Calculated properties

ZrTaMoWSi8 (space group P2) by PET-OMAD-S (machine-learned potential) -> mean atomic volume 14.2 Å³/atom
AuGaGeTe3Se (space group P1) by MACE-MPA-0 (machine-learned potential) -> mean atomic volume 30.5 Å³/atom
D022 Al₃Ti (space group I4/mmm) by GGA-PBEsol -> mean atomic volume 15.6 Å³/atom
c-Si by AM05 -> mean atomic volume 20.3 Å³/atom; vs expt.: volume 20.02 Å³/atom (300 K, diffraction)
monoclinic GaAlO3 (space group C2/m) by PET-MAD-S 1.6 (machine-learned potential) -> mean atomic volume 9.9 Å³/atom
Al₃Ag (space group P6̄m2) by EAM (force field) -> mean atomic volume 16.8 Å³/atom
rock-salt YAs (space group Fm-3m) by GGA-PBE -> mean atomic volume 24.7 Å³/atom; vs expt.: volume 24.21 Å³/atom (diffraction)
ReSTe (space group F4̄3m) by PET-OMat-S (machine-learned potential) -> mean atomic volume 21.8 Å³/atom; vs expt.: volume 21.11 Å³/atom (296 K, diffraction)
Al₃YPN₃ (space group Cm) by MACE-MPA-0 (machine-learned potential) -> mean atomic volume 14.1 Å³/atom
ZnCdCu2F8 (space group I422) by GGA-PBE -> mean atomic volume 12.0 Å³/atom
TlSe-type TlS by GGA-PBEsol -> mean atomic volume 25.3 Å³/atom; vs expt.: volume 25.76 Å³/atom (diffraction)
In5GaPSbAs4 (space group Cm) by SevenNet-l3i5 (machine-learned potential) -> mean atomic volume 29.2 Å³/atom
YLaSi2O7 (space group C2) by GGA-PBEsol -> mean atomic volume 13.6 Å³/atom
ZrSiC₂ (space group R3m) by GGA-PBEsol -> mean atomic volume 13.1 Å³/atom
CdNi2O4 (space group Fd-3m) by LDA -> mean atomic volume 10.4 Å³/atom
BiNaAsBr (space group R3m) by SevenNet-0+D3(BJ) (machine-learned potential) -> mean atomic volume 27.9 Å³/atom
NaH₄AsO₅ (space group P2₁/m) by GGA-PBEsol -> mean atomic volume 10.3 Å³/atom; vs expt.: volume 10.66 Å³/atom (diffraction)
Cu₂WTi (space group P4mm) by GGA-PBE -> mean atomic volume 14.3 Å³/atom
ordered Ta₀.₅Nb₀.₅C (space group P6̄m2) by GGA-PBEsol -> mean atomic volume 12.9 Å³/atom
Ca₆As₃BrCl₂ (space group P31m) by GGA-PBE -> mean atomic volume 30.6 Å³/atom
B20 PtAl (space group P213) by MEAM (force field) -> mean atomic volume 14.5 Å³/atom
ScZrGa2 (space group Pmmm) by GGA-PBEsol -> mean atomic volume 18.1 Å³/atom
ordered BaZr₀.₅Ti₀.₅O₃ (space group Fm3̄m) by LDA+U -> mean atomic volume 13.3 Å³/atom
Ac (space group Fm-3m) by r²SCAN+rVV10 -> mean atomic volume 44.9 Å³/atom
SiO2 (space group P6322) by GGA-PBEsol -> mean atomic volume 15.3 Å³/atom; vs expt.: SiO2 (P3221): volume 12.54 Å³/atom (diffraction)
CdZn2O3 (space group Cm) by GGA-PBE -> mean atomic volume 13.7 Å³/atom
ScRbO₂ (space group R3̄m) by PET-MAD-S 1.6 (machine-learned potential) -> mean atomic volume 14.7 Å³/atom; vs expt.: ScRbO2 (P63/mmc): volume 14.63 Å³/atom (diffraction)
ordered Mg₀.₅Zn₀.₅SiN₂ (space group P2₁) by GGA-PBE -> mean atomic volume 10.7 Å³/atom
InGaSSe (space group R3m) by SevenNet-0+D3(BJ) (machine-learned potential) -> mean atomic volume 25.3 Å³/atom
GeSc₂Te₄ (space group I4̄m2) by WC -> mean atomic volume 28.4 Å³/atom
AgGaSeS (space group I212121) by GGA-PBEsol -> mean atomic volume 22.7 Å³/atom
MgCaO₄ (space group P2₁/c) by MACE-MPA-0+D3(BJ) (machine-learned potential) -> mean atomic volume 11.3 Å³/atom